r2SCAN+SOC run on Ca2AuGe2 (space group C2/m), (010) surface, 4.4 Å film finished: workfunction = 3.0 eV
rVV10 run on TaSnPt2Se8 (space group Pm), neutral Se vacancy (site 5 of 8), 24-atom cell, from the pure elements finished: formation energy E_f = 1.4 eV
DFT (PBEsol) run on cadmium zinc sulfide (CdZn₃S₄) (space group P4̄m2) finished: theoretical max. energy gap near EF = 1.666 eV, theoretical E_gap (HOMO-LUMO) = 1.666 eV; vs experiment: Cd0.25Zn0.75S (alloy, P63mc): band gap 3.2 eV (film, optical absorption)
DD-r2SCANH run on magnesium aluminum oxide spinel, Zn at the Mg position, substituted fraction x = 1/8 finished: theoretical max. energy gap near EF = 9.082 eV, theoretical E_gap (HOMO-LUMO) = 9.082 eV
vdW-DF-C09 run on intermetallic KAu₃Sn₃(100) surface (space group Pmmn), film 11.6 angstroms in thickness finished: workfunction = 3.7 eV
HSE03 run on Cd₃HgS₃Se (space group Cm) finished: theoretical max. energy gap near EF = 1.244 eV, theoretical E_gap (HOMO-LUMO) = 1.244 eV
MACE-MPA-0 (machine-learned potential) run on tantalum nickel arsenide (TaNi₇As₂) (space group I4/mmm) finished: atomic volume = 13 Å3/atom
HSE06@PBE run on HfGeO4 (space group Cmmm), neutral Ge vacancy, 24-atom cell finished: theoretical max. energy gap near EF = 2.926 eV, theoretical E_gap (HOMO-LUMO) = 1.794 eV, net magnetic moment of the simulation cell (spin only) = 4 μ_B, maximum spin magnetic moment on a single atom = 0.639 μ_B
r2SCAN-L run on strontium palladium phosphide (SrPd₃P) (space group C2/m), Au at the Pd position (12-fold site), substituted fraction x = 1/18 finished: density of states within about 0.4 eV of the Fermi energy = 0.407 states/eV per atom
SCAN+rVV10 run on InAl2P2Sb (space group Cm), Se substituting for P (next to 3 Al and 1 In), 1 in 12 (remark: doubtful: it includes the strain energy of another functional's geometry) finished: ΔE_sub = 0.6 eV
rev-vdW-DF2 run on Ti₃S₅Te (space group P31m) finished: density of states within about 0.4 eV of the Fermi energy = 0.348 states/eV per atom
DFT-LDA run on TiCo2Al2 (space group I4/mmm) finished: density of states within about 0.4 eV of the Fermi energy = 0.990 states/eV per atom, spin polarisation near the Fermi level = -28.65 %, maximum spin magnetic moment on a single atom = 1.134 μ_B
PET-OMat-S (machine-learned potential) run on CuAu-type NiPt, Li at the Pt position, substituted fraction x = 1/16 finished: ΔE_sub = -0.3 eV
EV93 run on BaCuAsS₄ (space group I4̄), Se at the S position, with 25% selenium finished: theoretical max. energy gap near EF = 1.163 eV, theoretical E_gap (HOMO-LUMO) = 1.163 eV
AM05 run on intermetallic ZrCoPt₂(100) surface (space group I4/mmm), film 7.8 angstroms in thickness finished: workfunction = 3.9 eV
PET-MAD-S 1.6 (machine-learned potential) run on silver copper tin sulfide (Ag₂CuSnS₄) (space group I4̄), In at the Sn position, substituted fraction x = 1/4 finished: ΔE_sub = 0.1 eV
DFT (PBEsol) run on Zr3CoSi2 (space group Pnma), (100) surface, 10.5 Å film finished: density of states within about 0.2 eV of the Fermi energy = 0.682 states/eV per atom
r2SCAN+rVV10 run on InAl₄As₂Sb₃ (space group R3m), S at the As position (site 1 of 2), with 12.5% sulfur (remark: doubtful: the moment doesn't fit the electron count, so bands are partly filled on this k-mesh) finished: net magnetic moment of the simulation cell (spin only) = 0.557 μ_B, maximum spin magnetic moment on a single atom = 0.060 μ_B
DFT (PBEsol) run on PbSbO2I, (110) film, about 11 Å thick (on the ordered crystal's own axes), with Br for the outermost I finished: EA = 3.5 eV
DFT (PBEsol) run on magnesium zirconium antimonide (MgZrSb), (001) surface slab, film thickness ~7 Å, plane indexed on the ordered lattice, Zn replacing the outermost Mg atoms finished: theoretical energy band gap = 0.0 eV
rVV10 run on AgNCO (space group Cmcm), Zn at the Ag position, with 25% zinc finished: theoretical max. energy gap near EF = 1.084 eV, theoretical E_gap (HOMO-LUMO) = 0.000 eV; vs experiment: undoped AgNCO (Cmcm): optical gap 4.0 eV (optical)
r2SCAN+rVV10 run on ZnC (space group P63/mmc), Ni substituting for Zn, 25% Ni finished: unit-cell edge length a = 2.468 angstrom, cell parameter along the c axis = 18.86 angstrom, avg. dopant–NN distance (6 neighbors) = 2.468 angstrom, change in cell volume per atom = -4.686 %
r2SCAN+rVV10 run on nickel tantalum fluoride (NiTa₂F₁₂) (space group P1̄), nanosheet, 2-layer stack finished: magnetic moment = 0.1 μB per atom
r2SCAN+rVV10 run on Mn2IrCo2NiGa2 (space group P-4m2), Fe substituting for Co (site 1 of 2), 1 in 8 finished: density of states within about 0.4 eV of the Fermi energy = 0.413 states/eV per atom, spin polarisation near the Fermi level = 23.45 %, net magnetic moment of the simulation cell (spin only) = 39.65 μ_B, maximum spin magnetic moment on a single atom = 3.440 μ_B
r2SCAN+SOC run on Ti3Ga5 (space group Pmmm), neutral Ga vacancy (site 4 of 4), 32-atom cell finished: density of states within about 0.4 eV of the Fermi energy = 0.532 states/eV per atom
DFT (PBEsol) run on scandium titanium germanide (ScTiGe₄) (space group Amm2), (010)-oriented surface, film 9.3 angstroms in thickness (remark: doubtful: the cell's symmetry or starting geometry may have kept it from a lower structure) finished: surface energy σ = 1.7 J/m²
HSE06+SOC run on BaSnF₆ (barium hexafluorostannate) (space group Fm3̄m), neutral Cu interstitial, simulation box of 32 atoms (remark: doubtful) finished: theoretical max. energy gap near EF = 1.602 eV
DFT (PBEsol) run on chalcostibite copper antimony disulfide, Cr at the Cu position, substituted fraction x = 1/8 (remark: doubtful: the moment doesn't fit the electron count, so bands are partly filled on this k-mesh) finished: net magnetic moment of the simulation cell (spin only) = 4.778 μ_B, maximum spin magnetic moment on a single atom = 3.311 μ_B
MS0 run on B11 TiAu (space group P4/nmm), Pd at the Au position, substituted fraction x = 1/16 finished: density of states within about 0.4 eV of the Fermi energy = 0.560 states/eV per atom
HSE06 hybrid DFT run on HgZn₄S₂Te₃ (space group Cm) finished: theoretical max. energy gap near EF = 1.257 eV, theoretical E_gap (HOMO-LUMO) = 1.257 eV
r2SCAN meta-GGA run on Au4Ag3In2 (space group C2/m), (100) surface, 8.8 Å film finished: workfunction = 4.3 eV
r2SCAN meta-GGA run on intermetallic Mo₂CoNi (space group P4/mmm), neutral Co monovacancy, simulation box of 32 atoms finished: density of states within about 0.4 eV of the Fermi energy = 0.765 states/eV per atom, spin polarisation near the Fermi level = 11.82 %, net magnetic moment of the simulation cell (spin only) = 5.479 μ_B, maximum spin magnetic moment on a single atom = 1.454 μ_B